[DFT-PBEsol] InGaAl3Sb5 (indium gallium aluminum antimonide) [Imm2] (remark: without LO-TO splitting): highest zone-center phonon frequency = 326 cm⁻¹
[DFT-PBEsol] intermetallic Ti3Cu2Al3 [P3m1] (remark: without LO-TO splitting): highest zone-center phonon frequency = 341 cm⁻¹
[PET-OMat-S (machine-learned potential)] intermetallic NbNi5 [F-43m], external pressure of 4 GPa (remark: without LO-TO splitting): highest zone-center phonon frequency = 454 cm⁻¹
[r²SCAN+D3(BJ)-ATM] WNa3O3F3 [R3], +2.4% strain applied along the [0001] axis (remark: without LO-TO splitting): highest zone-center phonon frequency = 937 cm⁻¹
[DFT-PBEsol] Ba3Bi2O5Se [P4/mmm] (remark: without LO-TO splitting): highest zone-center phonon frequency = 543 cm⁻¹
[DFT-PBEsol] PbBePAs [I212121] (remark: without LO-TO splitting): highest zone-center phonon frequency = 562 cm⁻¹
[DFT-HSE06] Zr4CdGa [I422], +2% uniaxial strain along [110] (remark: without LO-TO splitting): highest zone-center phonon frequency = 273 cm⁻¹
[DFT-r2SCAN] Al2Ga3P2Sb3 [R3m] (remark: without LO-TO splitting): highest zone-center phonon frequency = 423 cm⁻¹
[DFT-PBEsol] ScIn2AlN4 [Pmm2] (remark: without LO-TO splitting): highest zone-center phonon frequency = 631 cm⁻¹
[PET-OMat-S (machine-learned potential)] YAuSe2 [R-3m] (remark: without LO-TO splitting): highest zone-center phonon frequency = 241 cm⁻¹
[PET-OMAD-S (machine-learned potential)] Ge2SnS2Te [P3m1] (remark: without LO-TO splitting): highest zone-center phonon frequency = 235 cm⁻¹
[DFT-PBEsol] BeOsSi (beryllium osmium silicide) [I4mm] (remark: without LO-TO splitting): highest zone-center phonon frequency = 581 cm⁻¹
[DFT-PBEsol] GaIn4P2Sb3 [R3m] (remark: without LO-TO splitting): highest zone-center phonon frequency = 331 cm⁻¹
[r²SCAN+D3(BJ)] quicklime (remark: without LO-TO splitting): highest zone-center phonon frequency = 293 cm⁻¹ [experiment: highest zone-centre phonon = 311 cm⁻¹]
[DFT-PBEsol] C40 CrSi2 [P6222], -1% biaxial strain in the (0001) plane (remark: without LO-TO splitting): highest zone-center phonon frequency = 491 cm⁻¹ [experiment: unstrained CrSi2 (P6422): highest zone-centre phonon = 456 cm⁻¹ (single crystal, 295 K, circularly polarised Raman)]
[DFT-PBEsol] intermetallic ScAg2Zn [Fm-3m] (remark: without LO-TO splitting): highest zone-center phonon frequency = 226 cm⁻¹
[DFT-r2SCAN] AlIn2As2Sb [Imm2] (remark: without LO-TO splitting): highest zone-center phonon frequency = 333 cm⁻¹
[PET-OMAD-S+D3(BJ) (machine-learned potential)] VAu3SSe3 [R3m], using the Ag3VSSe3 cell parameters (remark: without LO-TO splitting): highest zone-center phonon frequency = 372 cm⁻¹
[PET-OMat-S (machine-learned potential)] Ba2ZrPtO6 (barium zirconium platinum oxide) [Fm-3m] (remark: without LO-TO splitting): highest zone-center phonon frequency = 731 cm⁻¹
[DFT-PBEsol] MgTaIr2 [Fm-3m] (remark: without LO-TO splitting): highest zone-center phonon frequency = 325 cm⁻¹
[HISS] L12 SnPd3 [Pm-3m] (remark: without LO-TO splitting): highest zone-center phonon frequency = 205 cm⁻¹
[DFT-PBEsol] Cu2LuLaO2Te2 [P4mm] (remark: without LO-TO splitting): highest zone-center phonon frequency = 453 cm⁻¹
[PET-OMat-S (machine-learned potential)] intermetallic MoCo [P4/mmm], biaxially strained by +2% in the (001) plane, cell otherwise fixed (remark: without LO-TO splitting): highest zone-center phonon frequency = 202 cm⁻¹
[DFT-HSE06] PbCu2O3 (lead copper oxide) [Cmmm] (remark: without LO-TO splitting): highest zone-center phonon frequency = 582 cm⁻¹
[DFT-r2SCAN] intermetallic NbIr3 [Pm-3m], biaxially strained by +2.25% in the (001) plane, cell otherwise fixed (remark: doubtful: differences from other cells or methods may come from unequal k-meshes, smearings or other settings; without LO-TO splitting): highest zone-center phonon frequency = 154 cm⁻¹
[DFT-r2SCAN] barium indate [P21/c], using the Ba2Bi2O5 cell parameters (remark: without LO-TO splitting): highest zone-center phonon frequency = 647 cm⁻¹
[MACE-MPA-0 (machine-learned potential)] intermetallic Ta2Nb5 [R-3m] (remark: without LO-TO splitting): highest zone-center phonon frequency = 209 cm⁻¹
[DFT-PBEsol] BaGaAlTe4 (barium gallium aluminum telluride) [P4/nbm] (remark: without LO-TO splitting): highest zone-center phonon frequency = 324 cm⁻¹
[DFT-PBEsol] Zn6S5Se [Pmm2] (remark: without LO-TO splitting): highest zone-center phonon frequency = 336 cm⁻¹
[PET-OMAD-S (machine-learned potential)] Zr2PtPdAl2 [P-6m2] (remark: without LO-TO splitting): highest zone-center phonon frequency = 325 cm⁻¹
[DFT-r2SCAN] InGaN2 (indium gallium nitride) [P3m1] (remark: without LO-TO splitting): highest zone-center phonon frequency = 661 cm⁻¹
[DFT-PBEsol] CaPbF6 [Fm-3m], at 4 GPa (remark: without LO-TO splitting): highest zone-center phonon frequency = 618 cm⁻¹